crystal & symmetry & method & V/N [Å^3/atom] & experiment \\
\hline
rhombohedral CuInO$_2$ (copper indium oxide) & R3m, rhombohedral & PET-OMAD-S (machine-learned potential) & 13.5 & CuInO2 (R-3m): volume 13.60 Å³/atom (diffraction) \\
rhombohedral Cs$_3$RbBr$_2$I$_2$ & R$\bar{3}$m, rhombohedral & GGA-PBEsol & 49.1 & - \\
cubic AlV$_2$Re & Fm$\bar{3}$m, cubic & GGA-PBEsol & 13.6 & - \\
rhombohedral LiGaTe$_2$ (lithium gallium telluride) & R3m, rhombohedral & PET-OMat-S (machine-learned potential) & 30.8 & - \\
Al & Fm-3m & r²SCAN & 15.9 & volume 16.41 Å³/atom (diffraction) \\
tetragonal Cd$_2$TeS & P$\bar{4}$m2, tetragonal & GGA-PBEsol & 29.1 & - \\
CuAu-I GaAlAs$_2$ & - & GGA-PBE & 23.8 & - \\
eta2-AlCu & C2/m, monoclinic & EAM (force field) & 13.4 & volume 14.03 Å³/atom (diffraction) \\
trigonal TaMoN$_2$ & P$\bar{3}$m1, trigonal & GGA-PBE & 10.5 & - \\
monoclinic TeSe & C2, monoclinic & r²SCAN+D3(BJ) & 30.4 & - \\
β-NaFeO2-type zinc germanium nitride & - & LDA & 11.0 & volume 11.40 Å³/atom (diffraction) \\
orthorhombic MgZnO$_2$ & Pmmm, orthorhombic & MACE-MPA-0 (machine-learned potential) & 9.9 & - \\
CuPt-ordered Ga$_2$PAs & - & GGA-PBEsol & 21.3 & - \\
monoclinic YScInGaN$_4$ & P2/m, monoclinic & LDA & 11.7 & - \\
orthorhombic Ag$_2$NiSn & Pmn2$_1$, orthorhombic & PET-OMat-S (machine-learned potential) & 17.0 & - \\
OsCrSb3As & Pm & GGA-PBEsol & 20.2 & - \\